Simulation summary

DFT (PBE) gives CoNiB (space group Ima2) a formation energy of -0.2 eV per atom.

AM05 gives Zn2SeTe (space group P3m1) (remark: without LO-TO splitting) a highest zone-center phonon of 231 cm⁻¹.

DFT (PBEsol) predicts that GeZrO3 (space group Pm-3m) has a lowest optical phonon at the zone centre (negative if imaginary) of -240.0 cm⁻¹.

optB88-vdW gives TiNiGeSi (space group Pmn21) a volume of 14 Å³ per atom.

DFT (PBE) predicts that Bi3Sb (space group Cm) (uniaxial strain ε = +0.75% along [100]) has a lattice constant a of 8.479 Å, a lattice constant b of 4.530 Å, a lattice constant c of 7.840 Å, a density of 8.681 g/cm³, a mean distance to the nearest neighbour of 3.048 Å and a shortest distance from Sb to its first shell of neighbours of 3.030 Å.

In experiments on LiNO3 (R-3c), the highest zone-centre phonon is 1385 cm⁻¹ (single crystal, polarized Raman spectroscopy). DFT (PBE) predicts that LiNO3 (space group R-3c) (remark: without LO-TO splitting) has a highest zone-center phonon of 1367 cm⁻¹.

DFT-LDA gives InGaBi2 (space group R3m) (biaxial ε_∥ = -0.8%, (0001) plane) a lattice constant a of 4.528 Å, a lattice constant c of 22.59 Å, a density of 7.485 g/cm³, a mean distance to the nearest neighbour of 2.750 Å, a shortest distance from In to its first shell of neighbours of 2.835 Å and a longest distance from In to its first shell of neighbours of 2.875 Å.

Measurements on C (diamond, Fd-3m) at ambient pressure find a hole mass of 0.75 m_e (300 K, density-of-states). DFT-LDA predicts that cubic diamond (carbon) (pressurized to 2 GPa) has a hole mass (harmonic mean over directions) of 0.347 m_e.

revPBE+D3(BJ) predicts that AuBi4 (space group Ccce) has a volume of 29 Å³ per atom.

As measured, Cs2CrCl4 (I4/mmm) has a = 5.215, c = 16.46 Å (tetragonal). DFT (PBEsol) predicts that Cs2CrCl4 (cesium tetrachlorochromate(II)) (space group I4/mmm) has a lattice constant a of 5.029 Å, a lattice constant c of 16.45 Å, a density of 3.668 g/cm³ and a mean distance to the nearest neighbour of 2.732 Å.

SevenNet-0 (machine-learned potential) predicts that Cu2ScGaO4 (space group P-3m1) has an elastic constant C44 of 15.73 GPa.

PBE+D3(BJ) predicts that BeCl2 (beryllium chloride) (space group P-3m1) (uniaxial strain ε = -1.6% along [1-100]) has a computed band gap of 5.7 eV.